Simulation summary

Within HSE06, MgGa2GeN4 (I-42m) is found to have a length of lattice vector a of 6.463 angstrom, a lattice parameter b of 6.463 angstrom, a c lattice constant of 8.806 angstrom, a mass density of 5.280 g cm⁻³ and a mean nearest-neighbour distance of 1.909 angstrom.
Within SCAN, CsKTeSe (P3m1, No. 156) (-1.2% uniaxial strain along [11-20]) is found to have a reciprocal of the direction-averaged inverse hole effective mass of 1.876 mₑ.
Within PBEsol, Co5Cu3 (R-3m) is found to have a length of lattice vector a of 4.944 angstrom, a c lattice constant of 12.17 angstrom, a mass density of 9.382 g cm⁻³, a mean nearest-neighbour distance of 2.472 angstrom, a min. Co–1NN distance of 2.472 angstrom and a longest Co–neighbour distance in the first coordination sphere of 2.481 angstrom.
CsRbCdFeH6 (P3m1) was studied in r²SCAN (remark: doubtful), where its reciprocal of the direction-averaged inverse hole effective mass equals 7.719 mₑ.
Na3Mn2BiO6 (C2, No. 5) (+2.25% biaxial strain in the (001) plane, other dimensions held) was studied in HSE06, where its calculated bandgap equals 2.3 eV.
Sn4Cd2S3Te3 (P3m1, No. 156) was studied in LDA, where its DOS within ~0.4 eV of EF equals 0.166 states/eV per atom.
Within GW (G₀W₀@HSE06), C2H4N4 (P21/c, No. 14) (at 1.5 GPa) is found to have a calculated minimum direct band gap of 8.171 eV.
CsScTe2 (P63/mmc) (on the lattice of RbScTe2) was studied in PBEsol, where its Debye temperature ΘD from the average sound velocity equals 200.9 K.
Sc2Ge2S7 (C2/m, No. 12) was studied in HSE06, where its calculated bandgap equals 1.5 eV.
Within GW (G₀W₀@PBE), KSnSb (P63mc, No. 186) is found to have a calculated bandgap of 0.4 eV. As measured, KSnSb (P63mc) has an optical gap of 0.54 eV (from a Tauc plot for an indirect gap, at an unstated temperature, by diffuse reflectance).
Ba2NiPtO6 (P3m1, No. 156) was studied in PBEsol, where its electron effective mass m* equals 2.10 mₑ.
AlB3N3Sb (P-6m2, No. 187) (on the lattice of AlB3N3As) was studied in r2SCAN+rVV10, where its DOS within ~0.2 eV of EF equals 0.102 states/eV per atom.